First-principles data

formula & space group & case & theory & remark & calculated VBM–CBM gap [eV] & measured \\
\hline
NbPt2Se3Te3 & Cm & at 4 GPa & optB88-vdW & - & 0.0 & - \\
LuVN2 & P6_3/mmc & same cell size and shape as LuNbN2 & r2SCAN meta-GGA & doubtful: the gap is so narrow that the bands may be crossed or inverted & 0.1 & - \\
Ba6Se4S & C2/m & - & r2SCAN meta-GGA & - & 0.0 & - \\
YGaBr6 & Fm-3m & - & revPBE0 & - & 2.7 & - \\
Sr3CaO & Pm-3m & - & vdW-DF2 & - & 0.0 & - \\
Na4MgSi2Se6 & C2 & - & DFT-LDA & - & 2.6 & band gap = 2.85 eV (monoclinic) \\
ordered In0.75Al0.25As0.5Sb0.5 & P3m1 & - & PBEsol0 & - & 0.4 & - \\
B2 PdCu & - & - & GW (G₀W₀@PBEsol) & - & 0.0 & band gap = 0 eV (metallic, no gap) \\
Mn3CoPtNi7 & Pmm2 & - & PBEsol+DMFT & - & 0.0 & - \\
Sn3TeSe5 & R3 & - & DFT-LDA & - & 0.2 & - \\
Hf5Ti2N3 & R-3m & - & N12 & - & 0.0 & - \\
X2 phase Y2SiO5 & - & +1% isotropic strain within the (010) plane & HSE06 hybrid DFT & - & 6.5 & unstrained Y2SiO5 (C2/c): optical gap = 6.69 eV (8 K) \\
ScRh2NiB & P4/mmm & - & HSE06 hybrid DFT & - & 0.0 & - \\
CdO & P6_3mc & - & r²SCAN0 & - & 1.9 & CdO (phase not stated): optical gap = 2.1 eV (table mostly from optical gaps) \\
Lu2ScAlO6 & C2/m & -1.5% uniaxial strain parallel to [010] & r²SCAN+D3(BJ)-ATM & - & 4.5 & - \\
Ga2Zn2O5 & P-3m1 & - & evGW0@r²SCAN & - & 3.8 & - \\
Cu4Ba2SrCaBi4 & C2/m & - & r2SCAN meta-GGA & - & 0.0 & - \\
HfZr2STe5 & Cm & - & HSE06+D3(BJ) & - & 0.0 & - \\
Sr6LiMgIn4 & C2/m & - & GGA-PBEsol & - & 0.0 & - \\
SrO2 & Pnma & +1.6% (001) biaxial strain, out-of-plane dimension fixed & HSE06 hybrid DFT & - & 4.3 & - \\
Ga3AlN3P & R3m & -1.5% isotropic strain within the (0001) plane & evGW@r²SCAN & - & 1.1 & - \\
AlC4O2F2 & P-1 & same cell size and shape as TlC4O2F2 & r2SCAN meta-GGA & - & 0.0 & - \\
Co2Pt & Cmcm & -3.6% uniaxial strain parallel to [100] & HSE06 hybrid DFT & - & 0.0 & - \\
rutile MgF2 & P4_2/mnm & +1% isotropic strain within the (110) plane & DD-r²SCANH & - & 13.5 & unstrained MgF2 (P42/mnm): band gap = 12.4 eV (reflectance) \\
TaCuGa2 & P4/mmm & - & HSE12 & - & 0.0 & - \\
ZnSe & R3m & +1% isotropic strain within the (0001) plane & MS2 & - & 1.6 & unstrained ZnSe (cubic, F-43m): band gap = 2.8 eV \\
MgPb3S2Se2 & R-3m & - & r²SCAN+rVV10 & - & 0.5 & - \\
ZnPbHg6S8 & Pm & - & HSE06 hybrid DFT & - & 0.9 & - \\
α-USrO4 & - & - & HSE06 hybrid DFT & - & 3.6 & - \\
C7H5Br2NO2 & P-1 & -3% uniaxial strain along [001] & HSE06+D3(BJ) & - & 3.7 & - \\
Zn5In2Se8 & I-4m2 & same cell size and shape as Zn5In2S8 & AM05 & - & 1.4 & - \\
C6H6S6 & P2_1/c & - & HSE06+D3 & - & 3.5 & - \\